| formula | space group | theory | remark | result | measured |
|---|---|---|---|---|---|
| cadmium thiogallate (CdGa2S4) | - | HSE06+D3 | - | calculated smallest direct band-gap energy E_g,dir 3.44 eV | smallest direct gap 3.44 eV (optical absorption) |
| La4InSbS9 | P41212, no. 92 | r2SCANh | - | calculated smallest direct band-gap energy E_g,dir 3.27 eV | optical gap 2.07 eV |
| Ru2VGe | Fm-3m | r2SCAN+rVV10 | - | cohesive energy (E_c) 6.03 eV atom⁻¹ | - |
| spinel cadmium chromium selenide | - | PBE+U | of the electrons alone, at long wavelengths | refr. index 3.45; n_max − n_min 0.000 | refractive index 3.02 (spinel, 298 K) |
| GdIr2 | Fd-3m, no. 227 | PBEsol | - | volume 17.7 Å³ per atom | volume 17.93 Å³/atom (diffraction) |
| C15 Laves phase TaV2 | - | PBE | - | Ta spin moment 0.00 Bohr magnetons; V spin moment 0.00 Bohr magnetons | - |
| L21 Co2MnSi | - | LDA | - | Co spin moment 1.07 Bohr magnetons; Mn spin moment 2.77 Bohr magnetons | ordered moment 0.75 μB (Heusler, for Co), ordered moment 3.6 μB (L21, for Mn) |
| Ni3(BO3)2 | Pnnm | HSE06+D3 | D3 may have made this false; in its own antiferromagnetic order | net magnetization 0.00 μB per atom | - |